First-principles data

crystal; symmetry; system; functional; remark; result; expt.
monoclinic K2PbGe2Se4; C2/m; -; r2SCAN; doubtful; m_h* (harmonic average over directions) 0.529 m_0; -
BaWO4; C2/c; Si substituting for O, 1 in 16; r²SCAN+rVV10; -; ΔE_sub 7.64 eV; -
bowieite (Rh2S3); -; (010) face, d_slab = 11.9 Å; HISS; -; conduction band minimum below the vacuum level 5.48 eV; -
CuTa2O6; P-1; (001) surface, 5.9 Å film; rMS-RPBEl; not the ground state; conduction band minimum below the vacuum level 3.43 eV; -
monoclinic InSbS; Cm; nanosheet, 1 ML; r²SCAN+D3(BJ); -; m_h* (harmonic average over directions) 0.816 m_0; -
monoclinic FrRbCu2Te2; Cm; -; PET-MAD-S 1.6 (machine-learned potential); -; volume per atom 34.8 Å3/atom; -
SnPtO4; -; neutral O vacancy (next to 1 Pt and 2 Sn) in a sheet, 36-atom cell; r2SCAN; doubtful; conduction band minimum below the vacuum level 5.33 eV; -
orthorhombic Cs2CdS2; Ibam; -; HSE12; -; "computed maximum bandgap in the neighbourhood of the Fermi energy 3.604 eV; computed gap between the highest occupied and lowest unoccupied levels 3.604 eV"; -
monoclinic LiYI4; P2/m; -; LDA; -; m_h* (harmonic average over directions) 0.660 m_0; -
U2BiN2; I4/mmm; (101) surface, 7.4 Å film; LDA; -; computed electronic band gap 0.00 eV; -
rhombohedral VRuCoSi3; R3m; -; r2SCAN; -; near-Fermi-level density of states (DOS, window half-width ≈ 0.4 eV) 0.554 states/eV per atom; -
trigonal Hf2TiC3; P-3m1; P_{C} center (site 3 of 4), substitution level 1/24; r2SCAN; -; ΔE_sub 0.97 eV; -
hexagonal SrHOBr(11-20); P6_3mc; d_slab = 6.2 Å; r²SCAN+D3(BJ); -; ionization potential (IP) 6.06 eV; -
rhombohedral RuNi3Si4; R3; neutral Ni_{Si} center (next to 5 Ni, 2 Ru and 6 Si), periodic cell with 32 atoms; r2SCAN; -; "avg. 1NN radial relaxation around the defect (+ outward, − inward) -0.010 Å; maximum host-atom displacement Δr_max 0.268 Å"; -
cubic V15Pt; Pm-3m; neutral v_{V} center (site 1 of 4), periodic cell with 32 atoms; PBEsol; -; near-Fermi-level density of states (DOS, window half-width ≈ 0.4 eV) 1.259 states/eV per atom; -
tetragonal Pb4SnTe5(100); I4/mmm; d_slab = 9.1 Å; r²SCAN+rVV10; -; ionization potential (IP) 4.66 eV; -
Nb5Ge3; Fmmm; Be substituting for Ge (10-fold site), 1 in 12; r2SCAN; -; "a-axis length 9.434 Å; b-axis length 9.435 Å; unit-cell parameter c 12.01 Å; average distance from the impurity site to the 10 nearest atoms 2.764 Å; volumetric strain based on volume per atom -0.593 %"; -
CsRhSe2; P-3m1; -; r2SCAN; -; m_h* (harmonic average over directions) 1.238 m_0; -
monoclinic InGaSe3; Cc; -; r2SCAN; -; volume per atom 27.5 Å3/atom; -
YIrZn; Cmcm; (100) surface, 6.2 Å film; r²SCAN+SOC; -; near-Fermi-level density of states (DOS, window half-width ≈ 0.2 eV) 0.459 states/eV per atom; -
triclinic InGa5Sb6; P1; neutral Ga_{Sb} center (site 3 of 6), 24-atom supercell, referenced to the pure elements; r2SCAN; doubtful; E_form 1.15 eV; -
tetragonal AgGa2AsSe2(100); I-4m2; d_slab = 6.0 Å; r2SCAN; -; "average nearest-neighbour interatomic distance 2.445 Å; slab thickness between the outermost nuclei 4.683 Å; shortest interatomic distance d_min 2.344 Å"; -
monoclinic MgZnGa4O8; C2/m; neutral O_{i} center, 28-atom supercell, referenced to the pure elements; r²SCAN+D3(BJ)-ATM; doubtful: it includes the strain energy of another functional's geometry; E_form 2.51 eV; -
monoclinic Co2PtNi2; C2/m; -; HSEsol; -; computed electronic band gap 0.00 eV; -
orthorhombic Pt5In; Cmmm; -; r²SCAN+D3(BJ)+SOC; -; near-Fermi-level density of states (DOS, window half-width ≈ 0.2 eV) 0.865 states/eV per atom; -
orthorhombic Ti3NbGe8; C222; neutral V_{Ge} center (next to 5 Ge, 1 Nb and 4 Ti), periodic cell with 24 atoms; HSE06; -; near-Fermi-level density of states (DOS, window half-width ≈ 0.4 eV) 0.349 states/eV per atom; -
monoclinic Ca2Pd2Au3; C2/m; -; LDA; doubtful: it includes the strain energy of another functional's geometry; enthalpy of formation -0.65 eV per atom; -
trigonal ZrTa2SiC4(11-20); P3m1; d_slab = 6.7 Å; r2SCAN; doubtful: it includes the strain energy of another functional's geometry; surface energy γ 1.74 J/m2; -
monoclinic Ag2HgGeS3Te; Cm; -; r2SCAN; doubtful: the gap is so narrow that the bands may be inverted; m_h* (harmonic average over directions) 0.712 m_0; -
ringwoodite (Mg2SiO4); -; -; revTPSS; -; volume per atom 9.5 Å3/atom; volume 9.36 Å³/atom (diffraction)
KNa2P; Pmmn; -; HSE06; -; computed electronic band gap 0.86 eV; -
ScBi2SbSe6; Cm; sheet, 1 layer; r2SCAN; -; electron band mass 0.23 m_0; -